We ran DFT-PBEsol on Ga3Al2As5 (R3m) and found that its mh* (harmonic average over directions) is 0.128 m₀.
Experiment gives SnPbO3 (Fd-3m) a band gap of 2.8 eV (powder, UV-vis diffuse reflectance). We ran B3LYP on SnPbO3 (#38) and found that its calculated smallest valence-to-conduction band gap at the same k-point is 4.588 eV.